Simulation summary

At the GGA-PBEsol level, Cu2O5Y2 (010) (C2/m) (t_film = 7.8 Å) shows an electron affinity χ of 4.4 eV.

According to TM, AlFe2Ti (110) (Fm-3m) (t_film = 8.1 Å) (remark: doubtful) has a work function Φ of 4.6 eV.

According to r2SCAN meta-GGA, Al3Fe4V (P4/mmm) has a DOS within ~0.4 eV of EF of 0.658 states/eV per atom, a DOS spin polarization near EF of -60.93 % and a maximum atom-resolved spin moment of 1.002 Bohr magnetons.

According to GGA-PBEsol, MgZn2Zr (110) (Fm-3m) (t_film = 11.5 Å) has a surface energy per unit area of 1.3 J/m².

According to PET-OMat-S (machine-learned potential), Au3Ca2Zn6 (P-62m) (remark: without LO-TO splitting) has a highest-frequency Γ mode without LO–TO splitting of 201 cm^-1.

According to r2SCAN+rVV10, a neutral vacant yttrium site (Va_Y) in CFe2Si2Y2 (C2/m) (28 atoms per supercell) has a DOS within ~0.4 eV of EF of 0.459 states/eV per atom.

At the PET-OMAD-S (machine-learned potential) level, a neutral native magnesium interstitial (Mg_i) in Bi2MgZr6 (P31m) (27-atom cell, μi = μi(pure element)) shows a defect formation enthalpy ΔHf of 2.5 eV.

According to MACE-MPA-0 (machine-learned potential), beryllium on the phosphorus site (Be_P) in Ag3PSe4 (Pmn2_1) (1 out of 4) has an energy of substitution of -0.2 eV.

According to r2SCAN+rVV10, BaGe2NiRu (100) (I-4m2) (t_film = 4.0 Å) has a surface energy per unit area of 1.4 J/m².

According to r2SCAN+rVV10, Al5BaNiPt (100) (Imm2) (t_film = 10.3 Å) has a DOS within ~0.2 eV of EF of 0.523 states/eV per atom.

At the GGA-PBEsol level, CoNi2Si3V3 (11-20) (P3m1) (t_film = 3.7 Å) shows a surface energy per unit area of 2.0 J/m².

According to HSE06+D3(BJ), HfSe8Ti2V (P2/m) has a DOS within ~0.4 eV of EF of 0.213 states/eV per atom, a DOS spin polarization near EF of 38.93 % and a maximum atom-resolved spin moment of 1.719 Bohr magnetons.

According to r2SCAN meta-GGA, AlHRbSb (11-20) (R3m) (t_film = 17.5 Å) has an electron affinity χ of 2.3 eV.

At the r2SCAN+D3(BJ)-ATM+SOC level, AuPd2Zr2 (001) (Cmcm) (t_film = 9.7 Å) (remark: doubtful: it includes the strain energy of another functional's geometry) shows a surface energy per unit area of 1.7 J/m².

According to optB86b-vdW, Mg2CdZnO4 (I-42m) has a harmonic average of the effective mass of holes over crystal directions of 0.733 m_e.

At the HSE06 hybrid DFT level, CuRb5Sb2 (R-3m) shows a single-crystal elastic constant C44 of 1.87 GPa, a Poisson's ratio (Voigt–Reuss–Hill average) of 0.357, a longitudinal wave velocity of the polycrystalline aggregate of 2.429 km s⁻¹, an aggregate shear-wave velocity VS of 1.146 km s⁻¹ and a ΘD (elastic) of 111.7 K.

At the HISS level, Nb substituting for Mo in WMo2Cr (P4/mmm) (1 in 16) shows a DOS within ~0.4 eV of EF of 0.341 states/eV per atom.

At the r2SCAN meta-GGA level, a neutral In-on-Ca antisite in Ba4CaInAl5 (P-6m2) (44-atom cell) shows a mean radial displacement of the defect's first coordination shell (positive outward) of 0.060 angstrom and a largest host-atom relaxation distance of 0.326 angstrom.

According to GGA-PBEsol, Al3Ga5N4P4 (P1) (remark: doubtful: it relaxed to a cell whose proportions differ from the given one's by over 8%) has a conduction-band effective mass of 0.18 m_e.

At the GGA-PBEsol level, CdGe4Mg7O16 (C222_1) (middle one of the dopant pairs) shows a computed largest energy gap near the Fermi level of 2.541 eV and a computed gap between the highest occupied and lowest unoccupied levels of 2.541 eV.

According to GGA-PBEsol, PtY3Zn2 (P-3m1) has a lowest optical-branch frequency at the BZ center (negative for an imaginary mode) of 53.10 cm^-1.

According to r2SCAN meta-GGA, a neutral vacant zirconium site (Va_Zr) (site 2 of 2) in CaN4Zr3 (P6_3/mmc) (48 atoms per supercell) has a mean radial displacement of the defect's first coordination shell (positive outward) of 0.218 angstrom and a largest host-atom relaxation distance of 0.264 angstrom.

According to HSE06 hybrid DFT, the (110) surface of SrLa2 (I4/mmm) (10.6 Å film) has a computed bandgap of 0.0 eV.

At the r2SCAN meta-GGA level, bismuth on the titanium site (Bi_Ti) in Mg2O4Ti (Pbam) (1 out of 4) shows a lattice constant a of 5.123 angstrom, a b-axis lattice constant of 9.722 angstrom, a c of 3.020 angstrom, an avg. dopant–NN distance (6 neighbors) of 2.186 angstrom and a relative change in mean atomic volume of 5.411 %.

According to HSEsol+SOC, the (100) surface of HfGeSe (P4/nmm) (3.7 Å film) has a work function Φ of 4.5 eV.

At the rVV10 level, a sheet of Ge2Bi2S5 (P-3m1) (2 layers) shows an ionisation energy of 6.0 eV.

According to B3PW91, Mn3O4 (I41/a) has a computed largest energy gap near the Fermi level of 2.839 eV, a computed gap between the highest occupied and lowest unoccupied levels of 2.839 eV and a maximum atom-resolved spin moment of 4.457 Bohr magnetons. Experimentally, Mn3O4 (I41/amd) has an ordered moment of 4.2 μB (give or take 0.1, for Mn²⁺ on the tetrahedral site, the largest, at 10 K, by neutron diffraction, on a powder of the natural mineral).

According to BEEF-vdW, Ru5YZr4 (110) (P4/mmm) (t_film = 4.6 Å) has a work function Φ of 4.1 eV.

According to WC, RhNiCu4 (P4/mmm) has a DOS within ~0.4 eV of EF of 0.917 states/eV per atom.

At the optB88-vdW level, the (11-20) surface of V2ZnN (R-3m) (4.3 Å film) shows a DOS within ~0.2 eV of EF of 0.697 states/eV per atom.

At the r2SCAN meta-GGA level, AgLa2Si2 (010) (C2/m) (t_film = 8.9 Å) shows a work function Φ of 3.2 eV.

At the PET-OMat-S (machine-learned potential) level, Co5Fe (10-10) (P-3m1) (t_film = 10.2 Å) (remark: doubtful: the cells may differ in a second way, such as a distortion that only some of them made, so their differences needn't come from the stated change) shows a surface energy per unit area of 2.4 J/m².